- (110)-oriented ordered Rb0.5K0.5Cl surface in P4/mmm, t_film = 6.3 Å: HSEsol theoretical lowest direct band-gap energy E_dir 6.030 eV
- MgZnO2 in R3m, (11-20) surface, 9.7 Å film: PBE0@PBE theoretical lowest direct band-gap energy E_dir 4.492 eV [experiment: MgZnO2 (alloy, P63mc): band gap 4.5 eV (film)]
- Ag1 F2 Li1 in Pmn21: HSE06@PBE theoretical lowest direct band-gap energy E_dir 3.401 eV
- Hf2 K1 La1 O6 in I-42m: HSE06@PBE (remark: doubtful) theoretical lowest direct band-gap energy E_dir 6.012 eV
- As1 In3 P1 Sb1 in Imm2: hybrid DFT (HSE06) theoretical lowest direct band-gap energy E_dir 0.436 eV
- S1 Sb2 Se1 Te1 in Pm, sheet, 1L nanosheet: HSE06@PBE theoretical lowest direct band-gap energy E_dir 1.383 eV
- In5GaP6 in P31m, (10-10) surface, 18.7 Å film: PW91 theoretical lowest direct band-gap energy E_dir 0.961 eV
- HfZrO4 in Pc, (010) surface, 10.0 Å film: DFT (LDA) theoretical lowest direct band-gap energy E_dir 3.535 eV
- InGaAlAs3 in P3m1, (11-20) surface, 6.2 Å film: HSEsol theoretical lowest direct band-gap energy E_dir 1.162 eV
- (110)-oriented sphalerite ZnTe surface, t_film = 8.7 Å: hybrid DFT (HSE06) theoretical lowest direct band-gap energy E_dir 2.602 eV [experiment: bulk ZnTe (zinc blende, F-43m): band gap 2.25 eV]
- Bi1 La1 O1 Se2 in P4/nmm: PBE+D3 theoretical lowest direct band-gap energy E_dir 0.689 eV
- In2 N5 Sc2 Y1 in Imm2: DFT (r2SCAN) theoretical lowest direct band-gap energy E_dir 1.414 eV
- AlSe in C2/m, sheet, 1 layer: rev-vdW-DF2 theoretical lowest direct band-gap energy E_dir 2.707 eV
- SnSi5C6 in P31m: hybrid DFT (HSE06) theoretical lowest direct band-gap energy E_dir 3.334 eV
- Sb2 Te3 in Pnma: PBEsol+D3(BJ) theoretical lowest direct band-gap energy E_dir 0.378 eV
- Mg1 O6 Sr2 W1 in I4/m: HSE06@PBE theoretical lowest direct band-gap energy E_dir 4.864 eV [experiment: optical gap 3.6 eV (onset of absorption, approximate)]
- (11-20)-oriented ordered In0.5Al0.5N surface in P3m1, t_film = 6.6 Å: DFT-PBEsol theoretical lowest direct band-gap energy E_dir 0.972 eV [experiment: In0.5Al0.5N (alloy, wurtzite, P63mc): optical gap 2.56 eV (film, sputtered on sapphire, degenerate n-type 10^20-10^21 cm-3, Burstein-Moss shifted)]
- (100)-oriented ordered In0.75Ga0.25Te surface in I-42m, t_film = 12.3 Å: DFT (LDA) (remark: doubtful: the gap is so narrow that the bands may be crossed or inverted) theoretical lowest direct band-gap energy E_dir 0.054 eV
- (11-20)-oriented α-LiAlO2 surface, t_film = 7.0 Å: PBE0@PBE theoretical lowest direct band-gap energy E_dir 5.661 eV
- (010)-oriented C3 Ca1 Cd2 N6 surface in C2/m, t_film = 5.3 Å: DFT (r2SCAN) theoretical lowest direct band-gap energy E_dir 2.862 eV
- Al5 N2 P3 in R3m: DFT (r2SCAN) theoretical lowest direct band-gap energy E_dir 0.298 eV
- (10-10)-oriented 2H-SiC surface, 5.3 Å layer with hydrogen surface passivation: HSE06@PBE theoretical lowest direct band-gap energy E_dir 4.593 eV [experiment: bulk SiC (3C, F-43m): smallest direct gap 6.0 eV (298 K)]
- (010)-oriented monoclinic Li2ZrO3 surface in C2/c, t_film = 13.6 Å: HSE06@PBE theoretical lowest direct band-gap energy E_dir 4.908 eV [experiment: bulk Li2ZrO3 (C2/c): smallest direct gap 5.5 eV (powder, UV-vis diffuse reflectance)]
- CuPt-ordered Ga0.5Al0.5As: HSE06@PBE theoretical lowest direct band-gap energy E_dir 1.573 eV
- NaMgAs in P4/nmm, (001) surface, 14.2 Å film: HSE06@PBE theoretical lowest direct band-gap energy E_dir 1.697 eV
- ordered Sn0.5Ge0.5O2, (100) film, t_film ≈ 10 Å, surface ∥ parent {110}_tet: DFT (LDA) theoretical lowest direct band-gap energy E_dir 0.615 eV
- As1 S1 Sb1 Te2 in R3m, sheet, 1L nanosheet: PBE+D3(BJ) theoretical lowest direct band-gap energy E_dir 0.942 eV
- (001)-oriented beta-Ga2O3 surface, t_film = 22.6 Å: HSE06@PBE theoretical lowest direct band-gap energy E_dir 2.923 eV [experiment: bulk Ga2O3 (β, monoclinic, C2/m): smallest direct gap 4.76 eV]
- LiCaP in P-62m, (10-10) surface, 6.0 Å film: HSE06@PBE theoretical lowest direct band-gap energy E_dir 1.292 eV
- (11-20)-oriented ordered AlP0.6As0.4 surface in R3m, t_film = 5.9 Å: HSEsol (remark: doubtful: the step to a band edge, which was taken from another method's bands, may not hold here) theoretical lowest direct band-gap energy E_dir 0.915 eV
- (001)-oriented Al1 O4 Ta1 surface in P2/c, t_film = 7.4 Å: DFT-PBE theoretical lowest direct band-gap energy E_dir 2.957 eV
- 24H-CdI2 in P3m1, sheet, 4-layer stack: PBE0@PBE theoretical lowest direct band-gap energy E_dir 4.128 eV [experiment: CdI2 (P63mc): smallest direct gap 3.8 eV (at an unstated temperature, by optical reflectivity, on a single crystal)]